With DFT (LDA), we obtain for PbHgTe2 (R-3m) (at 1 GPa) an atomic volume of 28.6 A^3/atom.
With PET-OMat-S (machine-learned potential), we obtain for CuAlCr4S8 (F-43m) (+1% biaxial strain in the (111) plane) a strain energy of 1.706 meV per atom and an average of the two in-plane principal stresses (tension taken as positive) of 1.629 GPa.
With DFT-PBEsol, we obtain for Pd4GeSi3 (Pm) a density of states within about 0.2 eV of the Fermi energy of 0.262 states/eV per atom.
With non-SCC DFTB (tight binding), we obtain for wurtzite SiC (started as wurtzite) a bulk modulus B0 of 195 GPa. Experiment gives SiC (phase not stated) a bulk modulus of 214 GPa (ceramic, armour-grade tile, density 3.152 g/cm3, ultrasonic).
Calculations on rutile GeO2 (P4_2/mnm) (-1% uniaxial strain along [100]) with DFT-PBEsol yield a c of 2.891 Å, a calculated density of 6.166 g/cm3, a mean nearest-neighbour distance of 1.886 Å, a minimum first-shell coordination distance d_min of O of 1.886 Å, a longest O bond length in the first coordination shell of 1.911 Å and an average transverse strain of 0.330 %. Measurements on unstrained GeO2 (C4 (rutile) type, P42/mnm) find a = 4.4, c = 2.87 Å. Measurements on unstrained GeO2 (rutile, P42/mnm) find a density of 6.2777 g/cm³ (298 K, X-ray density).
With DFT-PBEsol, we obtain for Fe2Si (P6_3/mmc) a lattice parameter a of 3.954 Å, a c of 4.799 Å, a calculated density of 7.142 g/cm3 and a mean nearest-neighbour distance of 2.322 Å. When Fe2Si (phase not stated) is measured, the density is 7 g/cm³.
Calculations on IrRhCu6 (P-6m2) (at 8 GPa) with DFT-PBEsol yield an atomic volume of 11.7 A^3/atom.
Calculations on Tl2SnCl6 (Fm-3m) (+1.6% biaxial strain in the (110) plane, other dimensions held) with DFT-PBE yield a strain energy of 0.938 meV per atom and an average of the two in-plane principal stresses (tension taken as positive) of 0.246 GPa.
Calculations on TiCrO4 (Pmn2_1) (+0.75% shear strain between [010] and [001]) with DFT (r2SCAN) yield a density of states within about 0.4 eV of the Fermi energy of 0.158 states/eV per atom, a spin polarization P close to the Fermi level of 100 % and a max. atomic spin moment ms of 1.756 Bohr magnetons.
Calculations on Ti2VMoSi4 (Pmm2) with PET-OMAD-S (machine-learned potential) (remark: doubtful: it relaxed to a cell whose proportions differ from the given one's by over 8%; without LO-TO splitting) yield a highest optical phonon frequency at Γ of 449 cm⁻¹.
Calculations on La2Zr2O7 (Fd-3m) (-0.8% uniaxial strain along [001]) with PET-OMAD-S (machine-learned potential) yield an atomic volume of 14.4 A^3/atom. In experiments on unstrained La2Zr2O7 (Fd-3m), the volume is 14.35 Å³/atom (diffraction).
Calculations on GeC7 (P-43m) (-0.5% biaxial strain in the (001) plane) with GFN1-xTB (tight binding) yield an atomic volume of 7.1 A^3/atom.
Calculations on beta-Si3N4 (at 16 GPa) with DFT-PBEsol yield a calculated direct band gap of 4.573 eV. Experimentally, Si3N4 (c (cubic), Fd-3m) at ambient pressure has a band gap of 4.8 eV.
With B3LYP, we obtain for GeSi2O6 (C222) a calculated direct band gap of 6.592 eV.
With DFT-PBE, we obtain for a two-dimensional structure of Sn2NBr (+0.8% uniaxial strain in its plane, at right angles to a shortest lattice vector) a strain energy of 0.084 meV per atom and an in-plane uniaxial stress (+ tensile, − compressive) of 0.272 N/m.
With DFT-PBEsol, we obtain for Na3CuO3 (P4_2/mnm) (-1.5% biaxial strain in the (110) plane) an atomic volume of 13.0 A^3/atom. As measured, unstrained Na3CuO3 (Cmce) has a volume of 12.85 Å³/atom (diffraction).